Simulation summary

When Ge2 Sc2 Se5 [P3̄m1] is calculated with vdW-DF-C09, the volume is 23 Å³/atom.
When N2 Na1 Nb1 [R3̄m] is calculated with PBE, the volume is 12 Å³/atom.
We ran LDA on Mg4 O8 Si1 Sn1 [P3m1] (+1.5% uniaxial strain along [0001]) and found that its volume is 11 Å³/atom.
When Cs3Cl2Br [Immm] (-1.2% uniaxial strain along [100]) is calculated with vdW-DF-cx, the volume is 44 Å³/atom.
When ordered CaS₀.₅Te₀.₅ [P6̄m2] is calculated with optB88-vdW, the volume is 34 Å³/atom.
We ran r²SCAN on cubic lithium bismuthide and found that its volume is 19 Å³/atom.
When NbC (Fm-3m) is measured, the volume is 11.16 Å³/atom (diffraction). We ran PET-OMAD-S (machine-learned potential) on niobium carbide (NbC) [F4̄3m] and found that its volume is 14 Å³/atom.
When Cd3 Hg1 S3 Se1 [P3m1] is calculated with Stillinger-Weber (force field), the volume is 26 Å³/atom.